First-principles data

Formula & Symmetry & System & Method & Result & experiment \\
\hline
ZrCu2Ni2Ga & No. 44 & - & DFT-PBEsol & density of states within about 0.2 eV of the Fermi level 0.704 states/eV per atom & - \\
Zr2GeSnO8 & No. 82 & - & DFT-r2SCAN & formation energy -2.77 eV per atom & - \\
SrCa2Al & No. 99 & - & DFT-HSE06 & formation energy -0.07 eV per atom & - \\
SrAgLiSi2 & No. 119 & - & DFT-r2SCAN & density 4.268 g/cm³; mean distance to the nearest neighbour 2.638 Å; lattice constant a 4.349 Å; lattice constant c 10.64 Å; mean distance from the Li site to its 4 nearest neighbours 2.645 Å & - \\
BaScNi2Si2 & P4mm & - & DFT-HSE06 & volume 20.1 Å³ per atom & - \\
Ru3Ga & I4/mmm & - & PBEsol+SOC & density of states within about 0.2 eV of the Fermi level 1.172 states/eV per atom & - \\
Zr2CAs & No. 160 & - & DFT-HSE06 & formation energy -1.10 eV per atom & - \\
ZrGeO4 & I41/amd & - & DFT-HSE06 & computed smallest direct gap 6.313 eV & - \\
Nb3CoIr2Al6 & No. 65 & - & HISS & volume 14.5 Å³ per atom & - \\
Tl3Ga3SeS2Te3 & No. 1 & 3 GPa & r2SCAN+D3(BJ) & lowest optical phonon at the zone centre (negative if imaginary) 35.05 cm⁻¹ & - \\
strontium nitride fluoride & No. 166 & cell parameters taken from Ba2NF & DD-r2SCANH & computed band gap 2.63 eV & - \\
CaPdO3 & No. 182 & - & SG4 & shear modulus (Hill average) 45.78 GPa; Young's modulus (Hill average) 119.8 GPa; elastic constant C11 134.2 GPa; elastic constant C12 72.41 GPa; elastic constant C13 68.01 GPa & - \\
Al3BN4 & P-43m & at 3 GPa & DFT-PBEsol & static dielectric constant 9.7 & - \\
Y3As2 & R-3m & - & DFT-HSE06 & density of states within about 0.2 eV of the Fermi level 0.647 states/eV per atom & - \\
MgBi2HfO6 & No. 146 & - & DFT-r2SCAN & lowest optical phonon at the zone centre (negative if imaginary) 72.29 cm⁻¹ & - \\
VW & Amm2 & - & HSEsol & computed band gap 0.00 eV & - \\
In4PAsSb2 & No. 25 & 1.5 GPa & DFT-HSE06 & computed smallest direct gap 0.458 eV & - \\
TiAsPO6F2 & No. 156 & - & rVV10 & formation energy -2.28 eV per atom & - \\
Ir2FeNi & I-4m2 & - & PET-OMat-S (machine-learned potential) & lowest optical phonon at the zone centre (negative if imaginary) 121.7 cm⁻¹ & - \\
Mg2AgGaTe4 & No. 121 & - & DFT (LDA) & lowest optical phonon at the zone centre (negative if imaginary) 37.93 cm⁻¹ & - \\
MgZr3O & No. 221 & - & DFT (LDA) & shear modulus (Hill average) 31.50 GPa; Young's modulus (Hill average) 87.68 GPa; elastic constant C11 170.9 GPa; elastic constant C12 116.9 GPa; elastic constant C44 34.90 GPa; Poisson's ratio (Hill average) 0.392 & - \\
wurtzite CdSe & P63mc & -0.75% uniaxial strain along [11-20] & WC & volume 28.7 Å³ per atom & unstrained CdSe (P63mc): volume = 28.05 Å³/atom (diffraction) \\
BaSrGa4 & No. 191 & - & WC & density of states within about 0.2 eV of the Fermi level 0.517 states/eV per atom & - \\
Ca2Rh3Co2B4 & No. 69 & - & BEEF-vdW & formation energy -0.47 eV per atom & - \\